DFT results

When MgSb2O6 (P42/mnm) is measured, the volume is 10.97 Å³/atom (diffraction). LDA predicts that magnesium antimonate (MgSb2O6) (space group C2/m, No. 12) has a volume per atom of 12.3 A^3/atom.